DFT results

compound & symmetry & system & method & remark & result & experimental value \\
\hline
Zn3BN3 & P4/mmm & - & HSE06 & - & single-crystal elastic constant C11 295.8 GPa; single-crystal elastic constant C12 63.38 GPa; single-crystal elastic constant C13 80.48 GPa; single-crystal elastic constant C33 314.2 GPa; single-crystal elastic constant C44 24.19 GPa & - \\
Sn$_2$CP$_4$ & Aea2, No. 41 & - & LAK & - & computed bandgap energy 0.46 eV & - \\
Ca$_3$InO & Pm$\bar{3}$m, No. 221 & - & rMS-RPBEl & - & average volume per atom 24.3 Å3/atom & - \\
InGa$_4$P$_3$Sb$_2$ & R3m, No. 160 & - & SG4 & without LO-TO splitting & ω$_{max}$(Γ) 356 cm-1 & - \\
BaCu$_4$As$_2$ & Cmmm, No. 65 & (100) in-plane biaxial strain of +1.2% & PET-OMAD-S (machine-learned potential) & - & average volume per atom 18.2 Å3/atom & unstrained BaCu4As2 (R-3m): volume 18.09 Å³/atom (diffraction) \\
Y$_2$ScInN$_4$ & I4/mmm, No. 139 & at 9 GPa & HSE06 & - & computed bandgap energy 1.82 eV & - \\
PtAu$_4$ & I4/m, No. 87 & - & WC & doubtful & density of states within about 0.4 eV of the Fermi energy 0.387 states/eV per atom & - \\
Mg3HgS4 & P-43m & +2% biaxial strain in the (110) plane & vdW-DF-cx & - & strain energy 5.213 meV per atom; direction-averaged in-plane stress σ$_{ip}$ (positive for tension) 1.756 GPa & - \\
Pt$_2$AgS$_3$ & P$\bar{3}$m1, No. 164 & - & HSE06 & - & maximum zone-centre vibrational frequency of the computational cell 367.9 cm-1 & - \\
Sr$_2$TeF$_2$ & I4/mmm, No. 139 & - & HSE06 & - & computed bandgap energy 3.14 eV & - \\
B3 zinc monoxide & - & -0.8% [110] uniaxial strain & HSE06 & - & theoretical density 5.677 g cm⁻³; average nearest-neighbor distance 1.977 Å; minimum distance from O to its nearest neighbors 1.977 Å; maximum distance from O to its first-shell neighbors 1.978 Å; mean transverse strain ε$_{trans}$ 0.280 % & unstrained ZnO (hexagonal (6mm), P63mc): density 5.68 g/cm³ (single crystal) \\
RuPdGa2 & P4/mmm & - & MS1 & - & average volume per atom 13.7 Å3/atom & - \\
TiCuSi2 & P4/nmm & - & HSE06 & - & average volume per atom 13.6 Å3/atom & - \\
InGa$_3$P$_2$Sb$_2$ & P$\bar{4}$m2, No. 115 & - & PBEsol & - & G$_{VRH}$ 34.23 GPa; isotropic Young's modulus in the Voigt–Reuss–Hill (VRH) scheme 86.49 GPa; single-crystal elastic constant C11 112.0 GPa; single-crystal elastic constant C12 26.54 GPa; single-crystal elastic constant C13 44.74 GPa; single-crystal elastic constant C33 92.67 GPa & - \\
Hf$_3$BN$_2$ & Immm, No. 71 & (001) in-plane biaxial strain of -1.5% & WC & - & density of states within about 0.2 eV of the Fermi energy 0.244 states/eV per atom & - \\
LaPtI & P$\bar{3}$m1, No. 164 & (0001) in-plane biaxial strain of +2.25% & r2SCAN+D3(BJ) & without LO-TO splitting & ω$_{max}$(Γ) 164 cm-1 & - \\
InGa$_5$As$_6$ & P31m, No. 157 & - & GFN1-xTB (tight binding) & - & lowest optical phonon frequency at Γ (imaginary shown as negative) 40.40 cm-1 & - \\
GeSi$_5$ & I$\bar{4}$m2, No. 119 & - & PBEsol & - & average volume per atom 20.4 Å3/atom & - \\
HfVSe$_2$Te$_2$ & P2/m, No. 10 & in the unit cell of HfZrSe$_2$Te$_2$ & r2SCAN+D3(BJ) & - & magnetization M 0.21 Bohr magnetons per atom & - \\
Hf$_2$FeCoAl$_8$ & I4/mmm, No. 139 & - & MS0 & - & ΔH$_f$ -0.34 eV per atom & - \\
Cd$_5$S$_2$Se$_3$ & Imm2, No. 44 & - & PET-MAD-S 1.6 (machine-learned potential) & - & average volume per atom 27.4 Å3/atom & - \\
FrCs2I2Br & Cm & - & r²SCAN & - & lowest optical phonon frequency at Γ (imaginary shown as negative) 21.69 cm-1; mean high-frequency relative permittivity 2.602; long-wavelength index of refraction (isotropic average) 1.613 & - \\
TiNb$_2$Mn$_3$ & P4/mmm, No. 123 & -0.5% [100] uniaxial strain & PBEsol & - & density of states within about 0.2 eV of the Fermi energy 0.728 states/eV per atom; degree of spin polarisation around E$_F$ -10.51 %; maximum site-projected spin moment 0.138 Bohr magnetons; strain energy 0.390 meV per atom; uniaxial stress (tension positive) -1.813 GPa & - \\
Sc2SbSe & R3m & on the lattice of Sc2SbTe & rSCAN & - & computed bandgap energy 0.00 eV & - \\
RbGeO6I & P312 & - & PBEsol & - & static k value 7.4 & - \\
In2Ga3AlAs6 & Pmm2 & - & HISS & - & computed bandgap energy 1.35 eV & - \\
lanthanum yttrium sulfide (LaYS$_3$) & Cmcm, No. 63 & - & DD-RSH-CAM & - & computed min. direct gap 2.394 eV & LaYS3 (P21/m): band gap 2.0 eV (at an unstated temperature) \\
Fr$_2$Li$_3$I$_2$Br$_3$ & C2/m, No. 12 & - & GAM & - & mean high-frequency relative permittivity 3.051; long-wavelength index of refraction (isotropic average) 1.747 & - \\
LaTiAs & P4/nmm, No. 129 & - & r²SCAN & - & c-axis resistivity–mean free path product 36.51 10⁻¹⁶ Ω m² & - \\
emplectite CuBiS$_2$ & - & at 1.5 GPa & r²SCAN & - & maximum distance from S to its first-shell neighbors 2.562 Å; volume change -2.485 % & - \\
sodium hydroselenide (NaHSe) & Cc, No. 9 & - & r²SCAN & - & lattice constant a 6.169 Å; cell length b 6.458 Å; cell length c 7.544 Å; theoretical density 2.279 g cm⁻³; average nearest-neighbor distance 1.953 Å; average nearest-neighbor distance around Na (CN = 12) 3.364 Å & - \\
Ag$_2$CuAsTe$_4$ & I$\bar{4}$, No. 82 & (110) in-plane biaxial strain of -1% & PBEsol & - & average volume per atom 28.5 Å3/atom & - \\